First-principles data

## perovskite YRuO$_{3}$, (001) face, thickness t = 7.7 Å
PBEsol results
calculated E$_{g}$: 0.00 eV
experiment: bulk YRuO3 (Pnma): band gap = 0.07 eV (temperature dependence of resistivity)

## Rh15Ir2Pt19 (P-1), far pair
PET-OMat-S (machine-learned potential) results
pair interaction energy E$_{int}$ (negative values indicate attraction): 0.008 eV

## Ta$_{6}$MoC$_{7}$ (C2/m), Va$_{\mathrm{C}}^{×}$ (site 3 of 4), 42-atom host supercell, chemical potentials taken from the elemental phases
r2SCAN results
E$_{form}$: 0.47 eV

## MgVO3 (Cmcm), (110) surface, 4.7 Å film
PBEsol results
IP: 4.65 eV

## Zr4N5 (I4/m), (100) surface, 14.4 Å film
r2SCAN results
surface energy per unit area: 1.47 J m-2

## La$_{2}$CoPtO$_{6}$ (P2$_{1}$/c), Va$_{\mathrm{La}}^{×}$, 40 atoms per supercell
HSE06 results
calculated max. energy gap near E$_{F}$: 1.028 eV
calculated electronic gap between occupied and empty levels: 1.028 eV
total magnetic moment per cell: 15 μ_B
highest spin moment of any atom: 3.090 μ_B

## Hg$_{3}$Se$_{2}$Cl$_{2}$ (I2$_{1}$3), As$_{\mathrm{Se}}$, 1 of 8 replaced
SevenNet-0 (machine-learned potential) results
energy of substitution: 0.40 eV

## YScIn$_{2}$N$_{4}$ (P2/m), Y$_{\mathrm{Sc}}^{×}$, 32-atom host supercell, chemical potentials taken from the elemental phases
r2SCAN+D3(BJ) results
remark: doubtful: it includes the strain energy of another functional's geometry
E$_{form}$: 0.13 eV

## SrRhGa$_{6}$ (P4/mmm), Rh$_{\mathrm{i}}^{×}$, 32 atoms per supercell
HSE06 results
density of electronic states g(E) within roughly 0.4 eV on either side of the Fermi level: 0.302 states/eV per atom

## BaSrPBr (R3m), (11$\bar{2}$0) face, thickness t = 9.0 Å
LDA results
conduction band minimum below the vacuum level: 2.44 eV

## beta-InSe, Hg$_{\mathrm{In}}$, 1 of 16 replaced
LDA results
remark: doubtful
total magnetic moment per cell: 0.001 μ_B
highest spin moment of any atom: 0.000 μ_B

## La$_{4}$Y$_{4}$Sc (I4/mmm), (100) face, thickness t = 10.6 Å
HSE06 results
calculated E$_{g}$: 0.00 eV

## Ni2SiO4 (Fd-3m), Cu substituting for Ni, 1 in 8
r2SCAN results
energy of substitution: 1.45 eV

## BaPb$_{3}$ (R$\bar{3}$m), (0001) face, thickness t = 22.6 Å
LDA results
density of electronic states g(E) within roughly 0.2 eV on either side of the Fermi level: 0.514 states/eV per atom

## AcOCl (P4/nmm), (100) face, thickness t = 10.5 Å
r2SCAN results
IP: 5.27 eV

## TiWPt$_{2}$Si$_{4}$ (P4/mmm), Va$_{\mathrm{W}}^{×}$, 32 atoms per supercell
r2SCAN results
average nearest-neighbor outward relaxation at the defect site: -0.074 Å
largest host-atom relaxation distance: 0.100 Å

## ZrGe$_{2}$Si$_{3}$N$_{8}$ (Imm2), Zr$_{\mathrm{Ge}}^{×}$, 28-atom host supercell, chemical potentials taken from the elemental phases
SCAN results
remark: doubtful: it includes the strain energy of another functional's geometry
E$_{form}$: -2.54 eV

## V$_{3}$Ru$_{3}$Ga$_{2}$ (R3m)
PET-OMAD-S (machine-learned potential) results
lowest optical phonon frequency at Γ (imaginary shown as negative): 114.3 cm-1

## Mn$_{2}$FeNi (I$\bar{4}$m2)
HSE06 results
density of electronic states g(E) within roughly 0.2 eV on either side of the Fermi level: 0.273 states/eV per atom
spin polarisation near the Fermi level: -24.76 %
highest spin moment of any atom: 3.648 μ_B

## wurtzite LiBr
PBEsol+D3 results
calculated E$_{g}$: 4.83 eV
experiment: LiBr (NaCl structure, Fm-3m): band gap = 7.6 eV

## CrSCl (P3m1), sheet, 1 layer
HSE06 results
calculated E$_{g}$: 3.21 eV

## TaW3S2Se6 (Pm), neutral Se vacancy (site 3 of 6), 24-atom cell
r2SCAN+rVV10 results
remark: doubtful: the average over energy may be far from the value at the Fermi level itself, and can even change the other way
density of electronic states g(E) within roughly 0.4 eV on either side of the Fermi level: 0.148 states/eV per atom

## V10MnCuSi4 (I-42m)
GAM results
remark: doubtful: it includes the strain energy of another functional's geometry
formation energy per atom: -0.67 eV atom⁻¹

## Co5NiAl6 (Immm)
PET-OMat-S (machine-learned potential) results
volume: 11.7 A^3/atom

## RuCo$_{2}$Ni$_{2}$Al$_{5}$ (P4mm), (110) face, thickness t = 4.1 Å
PBEsol results
density of electronic states g(E) within roughly 0.2 eV on either side of the Fermi level: 0.989 states/eV per atom
spin polarisation near the Fermi level: -22.48 %
highest spin moment of any atom: 0.654 μ_B

## ZrPd$_{5}$Zn$_{4}$ (P4/mmm), (101) face, thickness t = 11.8 Å
r2SCAN results
electron work function: 4.18 eV

## Ca$_{10}$N$_{4}$SeS$_{3}$ (P1)
PBEsol results
transverse sound velocity v$_{t}$ of the polycrystalline aggregate: 3.392 km/s
elastic-constant Debye temperature T$_{D}$: 411.8 K

## Mg$_{2}$GeO$_{4}$ (P$\bar{3}$m1)
HSE06 results
C$_{44}$: 67.42 GPa
Poisson's ratio (Voigt–Reuss–Hill average): 0.266
longitudinal sound speed in the polycrystalline material: 7.162 km/s
transverse sound velocity v$_{t}$ of the polycrystalline aggregate: 4.043 km/s
elastic-constant Debye temperature T$_{D}$: 601.9 K
experiment: Mg2GeO4 (Pnma): longitudinal speed of sound = 7.4 km/s (polycrystal, 98.3% dense, 293 K, ultrasonic); Mg2GeO4 (olivine structure, Pnma): transverse speed of sound = 4.4 km/s (polycrystal, bulk density 4.028 g/cm3)

## 6H-BaFeO$_{3}$
PBEsol results
density of electronic states g(E) within roughly 0.4 eV on either side of the Fermi level: 0.258 states/eV per atom
spin polarisation near the Fermi level: -55.91 %
highest spin moment of any atom: 3.419 μ_B

## ScInAlN$_{3}$ (C2/c)
PBEsol results
elastic-constant Debye temperature T$_{D}$: 707.1 K

## Bi$_{6}$SeS$_{5}$Te$_{3}$ (Cm)
PET-OMat-S+D3(BJ) (machine-learned potential) results
Voigt–Reuss–Hill shear modulus: 15.83 GPa
VRH-averaged elastic modulus E: 40.58 GPa
highest Γ-point phonon frequency of the simulation cell: 219.6 cm-1
mixing energy relative to Bi$_{2}$Se$_{2}$Te and Bi$_{2}$S$_{2}$Te in the R$\bar{3}$m structure: -0.273 meV atom⁻¹
Poisson's ratio (Voigt–Reuss–Hill average): 0.282

## Ta$_{4}$C$_{2}$SbAs (P$\bar{6}$m2), Ge$_{\mathrm{As}}$, 1 of 4 replaced
r2SCAN+D3(BJ)-ATM+SOC results
density of electronic states g(E) within roughly 0.4 eV on either side of the Fermi level: 0.344 states/eV per atom